Calculated properties

r2SCAN predicts that a neutral vacant S site (VS) (next to 2 Cd and 2 Pb) in Cd₅PbS₃Se₃ in Cm, no. 8 (36-atom simulation cell) has a mean radial shift ⟨Δr⟩ of the defect's first neighbours (negative if inward) of -0.471 Å and a greatest distance moved by any host atom of 0.735 Å. PBEsol predicts that Ag₃AsS₄ in Pmn2₁, no. 31 (remark: doubtful: the gap is so narrow that the bands may be inverted) has an electron band mass of 0.08 mₑ. WC gives a (001) thin film of At₄Ba₄Pb (ca. 11 Å thick, in the ordered crystal's own setting, outermost At sites occupied by Cl) an ionisation energy of 2.73 eV. r2SCAN gives the (100) surface of AgBaMg in I4/mmm, no. 139 (slab thickness = 9.4 Å) a ⟨dNN⟩ of 3.046 Å, a film thickness (nucleus to nucleus) of 7.408 Å and a shortest interatomic distance of 2.798 Å. LDA gives a neutral vacant In site (VIn) (site 1 of 2) in In₂N₄ScY in P2/m, no. 10 (32-atom simulation cell, with respect to the elemental phases) (remark: doubtful: it includes the strain energy of another functional's geometry) a formation energy of 5.74 eV. r2SCAN predicts that a substitutional Nb dopant (NbPd) in Pd (sublattice concentration 1/27) has an electronic density of states near the Fermi level (within about 0.4 eV) of 1.374 states/eV per atom. LDA gives AuCaIn₄IrSr in P1, no. 1 (remark: doubtful: it includes the strain energy of another functional's geometry) a formation energy of -0.53 eV atom⁻¹. HSE06 gives AgLa₃O₆ in P2/m, no. 10 a median photon energy hν for optical transitions of 8.351 eV. WC predicts that the (110) surface of Hf₃Mg₅ in P4/mmm, no. 123 (slab thickness = 8.8 Å) (remark: doubtful: it includes the strain energy of another functional's geometry) has a γ_surf of 1.35 J m⁻². HSE06 gives the (112̄0) surface of O₂SrZn in R3̄m, no. 166 (slab thickness = 3.8 Å) an ionisation energy of 6.31 eV. HSE06 predicts that Se₃Tl₂Zr in P2₁/m, no. 11 has a theoretical band gap Eg of 1.10 eV. vdW-DF-cx gives BaGa2Si2 in Cmcm an electronic density of states near the Fermi level (within about 0.4 eV) of 0.195 states/eV per atom. LDA gives a neutral Se-on-Te antisite (SeTe) (site 1 of 2) in ordered W₀.₅Mo₀.₅S₀.₅SeTe₀.₅ in P3m1, no. 156 (48-atom simulation cell, with respect to the elemental phases) (remark: doubtful: it includes the strain energy of another functional's geometry) a formation energy of -0.99 eV. PBEsol predicts that AlCu₆Zn₅ in Cmmm, no. 65 (remark: without LO-TO splitting) has a maximum zone-center phonon frequency (no LO-TO splitting) of 294 cm-1. r2SCAN gives HfN₄NbZr₂ in R3m, no. 160 a cell volume per atom of 11.6 Å³/atom. Measurements on AlNi (Pm-3m) find a volume of 11.96 Å³/atom (diffraction). r2SCAN gives B2 AlNi a cell volume per atom of 11.7 Å³/atom.